Simulation summary

- triclinic C14H4S12 (No. 2), (001)-plane biaxial strain: -3%, cell clamped out of plane: DD-r2SCANH calculated E_g^dir 2.483 eV
- LaLuO3 (Pnma), -3.6% biaxial strain in the (100) plane, other dimensions held: PBEsol calculated E_g^dir 4.041 eV [expt.: LaLuO3 (Pnma): optical gap = 5.6 eV (at an unstated temperature, on a single crystal)]
- cubic RbKZnTe (No. 216), fixed RbKHgTe cell: RS-DDH calculated E_g^dir 2.468 eV
- monoclinic ScO2 (No. 12), (001)-plane biaxial strain: +2.4%, cell clamped out of plane: TASK calculated E_g^dir 4.501 eV
- orthorhombic Ag2SnSSe2 (No. 36): r2SCAN calculated E_g^dir 0.300 eV
- rhombohedral ordered Ga0.2Al0.8P0.8As0.2 (No. 160): PBEsol calculated E_g^dir 1.731 eV
- SeS (P1), +1% biaxial strain in the (001) plane: HSE06+D3 calculated E_g^dir 3.111 eV, E(ε) − E(0) 0.080 meV per atom, mean in-plane normal stress in the tension-positive convention 0.117 GPa
- tetragonal SrLa2Te2F4 (No. 139), uniaxial strain ε = +1% along [001]: HSE12s calculated E_g^dir 1.314 eV